Computed values

- LiFe4Al8 in I4/mmm: r²SCAN maximum magnetic moment on an individual atom 2.01 Bohr magnetons, saturation magnetic polarisation J_s 0.47 T, magnitude of the spin polarisation of the Fermi-level density of states 19 %, FM stabilisation energy against the most favourable competing order 24.9 meV per magnetic atom
- RbFeO2 in Ima2: r²SCAN linear response, Monte Carlo T_N (linear response) 1047 K
- Fe2CrO3F3 in P-1: r²SCAN+U crystal density 4.35 g/cm3
- TiCr2C2Cl2 in P-3m1: r²SCAN+rVV10 maximum magnetic moment on an individual atom 2.33 Bohr magnetons, saturation magnetic polarisation J_s 0.00 T, FM stabilisation energy against the most favourable competing order -115 meV per magnetic atom
- Tl₂MgSnTe₄ in I-42m, start: r²SCAN: GW (G0W0 from r²SCAN) calculated bandgap 1.3 eV
- LaTi₂Si₂ in I4/mmm: GGA-PBE heat of formation -0.7 eV per atom
- BaSrNp₂O₆ in Cmmm: r²SCAN crystal density 7.93 g/cm3, formation energy ΔE_cp relative to the most competing phases 49 meV per atom, cohesive energy 6.34 eV per atom
- NaLi(BF₄)₂ in P-4n2: r²SCAN0 net magnetization 0.0 μ_B/atom
- AgHgSbSe₂S in Cmc2₁: HSE calculated bandgap 1.4 eV
- CaBe₂N₂ in P-3m1, compare: structure: LDA volume in the local-density approximation 8.71 Å³ per atom, LDA formation energy -1.338 eV per atom; vs expt.: CaBe2N2 (I4/mcm): volume 10.64 Å³/atom (diffraction)
- Cr₅TeI₈ in C2/m: r²SCAN maximum magnetic moment on an individual atom 3.71 Bohr magnetons, saturation magnetic polarisation J_s 0.00 T, FM stabilisation energy against the most favourable competing order -12 meV per magnetic atom
- BaAl₂Se₄ in P4/nbm: r²SCAN+rVV10 net magnetization 0.0 μ_B/atom